{"formula": "trigonal Mo1 O9 W2", "sg": "P-3m1", "xc": "GGA-PBE", "calculated band gap [eV]": 0.36}
{"formula": "hexagonal Ag3 Au3 Sn2", "sg": "P-6m2", "xc": "GGA-PBE", "calculated band gap [eV]": 0.00}
{"formula": "orthorhombic Nb1 O4 Sc1", "sg": "Cmmm", "xc": "rSCAN", "calculated band gap [eV]": 2.57, "observed": "Nb1 O4 Sc1 (monoclinic wolframite-type, P2/c): band gap 4.8 eV (powder, UV-vis diffuse reflectance)"}
{"formula": "trigonal Ge1 Mg1 N2", "sg": "P3m1", "case": "at a pressure of 6 GPa", "xc": "GW (G₀W₀@PBE)", "calculated band gap [eV]": 1.64, "observed": "Ge1 Mg1 N2 (Pna21): band gap 4.28 eV (film, optical transmittance)"}